Calculated properties

r2SCAN+rVV10, with independent particles run on Sc₄GeTe₃ (Pm-3m, #221) finished: film's extinction coefficient k at 193 nm = 1.71, film's refractive index n at 193 nm = 1.93
r2SCAN meta-GGA run on SrB4O7 (Pmn21) finished: formation energy = -2.82 eV per atom [measured: formation enthalpy -3332.6 kJ/mol (orthorhombic, 298 K)]
HSE06 hybrid DFT run on Ag₂TeO₃ (P2₁/c, #14) finished: volume = 16.1 Å³ per atom [measured: volume 15.13 Å³/atom (diffraction)]
r2SCAN+rVV10 run on ordered Mg₀.₅Zn₀.₅Te (I-42d, #122) finished: density = 4.66 g/cm³, energy above competing phases = 16 meV/atom, cohesive energy = 2.89 eV/atom
Meep, on r2SCAN with the gap of HSE06 run on MgB₂C₂ (Pnnm, #58) finished: wire grid's extinction ratio at 193 nm = 21.7 dB, wire grid's transmittance at 193 nm = 28 %
HSE06 hybrid DFT run on ordered InAs₀.₅P₀.₅ (P-4m2, #115) finished: electronic permittivity = 10.36, lowest optical vibration at Γ = 64 cm⁻¹, highest vibration at Γ, with the longitudinal shift = 325 cm⁻¹
r2SCAN+U run on Ag₂CuMnO₄ (C2/m, #12) finished: density = 6.83 g/cm³, energy above competing phases = -42 meV/atom
r2SCAN meta-GGA run on ZrTa2N4 (C2/m) finished: ratio of the second-greatest to the greatest of the three principal plasma energies = 0.98, share of sunlight that a flat surface absorbs = 49 %, transmittance of daylight through a film 10 nm thick = 63 %, plasmonic quality −ε1/ε2 at 633 nm = 0.51, reflectance at 633 nm = 46 %, contrast of the reflectance between polarisations at 633 nm = 43 points
r2SCAN+rVV10 run on In₂AlAsSe₃ (P1, #1), temperature: 300 finished: lattice thermal conductivity along c at 300 K by the Boltzmann equation in r2SCAN = 5.43 W/(m K)
isotropic Eliashberg theory in r2SCAN run on MgZr₃C₂ (P6₃/mmc, #194) finished: superconducting temperature by isotropic Eliashberg theory = 0.0 K
r2SCAN+rVV10 run on Ag2SnSe2S (Cmc21) finished: volume = 26.0 Å³ per atom
r2SCAN+rVV10 run on Hf₃Si₂ (P4/mbm, #127) finished: redness a* less yellowness b* = -3.7
r2SCAN meta-GGA run on antiperovskite Ca₃AuN finished: formation energy = -0.85 eV per atom
Boltzmann equation in r2SCAN run on Cs₃BAsP (Cc, #9) finished: share of the lattice thermal conductivity that is tunnelling between modes at 300 K by the Boltzmann equation in r2SCAN = 30.49 %, ratio of the best direction's lattice thermal conductivity to the worst's at 300 K by the Boltzmann equation in r2SCAN = 1.42, lattice thermal conductivity in its worst direction at 300 K by the Boltzmann equation in r2SCAN = 0.29 W/(m K), mean width of the phonons, as a share of their frequency, at 300 K by the Boltzmann equation in r2SCAN = 7.93 %, mean lattice thermal conductivity in r2SCAN at 300 K = 0.349 W/(m K)
r2SCAN with the coupling to phonons run on LiBa₄Ag₃ (Pmm2, #25) finished: Sommerfeld coefficient γ in r2SCAN, with any correction for spin-orbit coupling = 21.30 mJ/(mol K²)
Kwant, on bands from HSE06 with spin-orbit coupling run on Zn₂VN₃ (Cmc2₁, #36) (remark: or less, for an indirect gap, without phonons) finished: peak forward tunnelling current = -6 log₁₀ of A/cm², tunnelling current at a reverse bias of 0.3 V = -6 log₁₀ of A/cm²